Calculated properties

At the r2SCAN level, Ca3Pd7C2 [R-3m] shows a bulk modulus of 112 GPa.
At the r2SCAN level, the (11-23) face of Ti8O13 [R-3] shows a surface energy of 0.80 J/m2.
At the HSE06 level, chalcopyrite lithium aluminum ditelluride shows a theoretical least direct gap of 3.08 eV.
At the OFR2 level, MoRu2 [C2/m] shows a magnetic moment of 0.00 μB/atom.
According to PBEsol+DMFT at 600 K, paramagnetic, trirutile Ta2VO6 has a largest instantaneous local moment along one axis by DMFT of 2.99 μB, a paramagnet's largest lasting local moment along one axis by DMFT of 2.89 μB and a gap of the paramagnet by DMFT of 2.2 eV.
At the r2SCAN level, δ-niobium dihydride shows a formation energy of -0.27 eV/atom.
At the diffusion Monte Carlo on cohesion (with LDA's fixed nodes, against r2SCAN) level, cubic scandium trifluoride shows a correction by diffusion Monte Carlo to the cohesive energy of 0.02 eV per atom.
According to r2SCAN, TaOs3 [P6_3/mmc] has a volume of 14.9 Å³/atom.
According to r2SCAN, dinickel boride [I4/mcm] has a magnetic moment of 0.00 μB/atom.
At the r2SCAN+U level, β-manganese(II) pyrovanadate shows a formation energy of -2.33 eV/atom.
At the LDA level, the (310) face of Mo3Ir [Pm-3n] shows a surface energy of 3.34 J/m2.
According to PBEsol+DMFT at 600 K, paramagnetic, Ru2O5 [C2/c] has a mass enhancement by DMFT of 1.32, an electronic heat capacity coefficient γ by DMFT, per formula unit of 12.2 mJ/(mol K²), an instantaneous local moment by DMFT of 1.711 μB, a lasting local moment by DMFT of 0.35 μB and a paramagnet's gap by DMFT of 0.0 eV.
According to r2SCAN, ZrW2 [Fd-3m] has a shear modulus of 93 GPa and a Young's modulus of 245 GPa.
At the HSEsol level, Zn3MnS4 [P3m1] shows a magnetic moment of 0.00 μB/atom.
According to r2SCAN, LuIrPtSi2 [P4/nmm] has a bulk modulus of 190 GPa.
Experimentally, ScPO4·2H2O (P21/c) has a volume of 10.27 Å³/atom (293 K, diffraction). At the r2SCAN+rVV10 level, kolbeckite (ScPO4·2H2O) shows a volume of 10.2 Å³/atom.